{"formula": "Xe", "sg": "Im-3m", "experiment": "Xe (Fm-3m): band gap 9.33 eV (limit of the j=3/2 exciton series)", "xc": "RS-DDH+SOC", "calculated bandgap [eV]": 9.41}
{"formula": "NiAs-type BaO", "case": "(11-20) in-plane biaxial strain of -1.6%", "xc": "r²SCAN+rVV10", "average volume per atom [Å³/atom]": 19.9}
{"formula": "InScSe₂", "sg": "P4/mmm", "xc": "DFT (PBEsol)", "average volume per atom [Å³/atom]": 22.7}
{"formula": "PtPdIr6Si4", "sg": "Pm", "xc": "r2SCAN meta-GGA", "crystal density [g/cm³]": 15.87, "mean nearest-neighbour (NN) spacing [Å]": 2.421, "a-axis lattice constant [Å]": 5.457, "lattice constant b [Å]": 3.980, "lattice parameter c [Å]": 7.549, "cell angle beta (conventional cell) [degrees]": 90.05}
{"formula": "NiFe", "sg": "R-3m", "experiment": "NiFe (P4/mmm): volume 11.49 Å³/atom (diffraction)", "xc": "EAM (force field)", "average volume per atom [Å³/atom]": 11.2}
{"formula": "CdSiN₂", "sg": "I-42d", "case": "(001) in-plane biaxial strain of +1.2%", "xc": "HLE17", "electron effective mass [m₀]": 0.31}
{"formula": "Pd₈Cu", "sg": "I4/mmm", "xc": "HSE03", "calculated bandgap [eV]": 0.00}
{"formula": "BeMg3S2Se2", "sg": "R3m", "xc": "r2SCAN meta-GGA", "electron effective mass [m₀]": 0.27}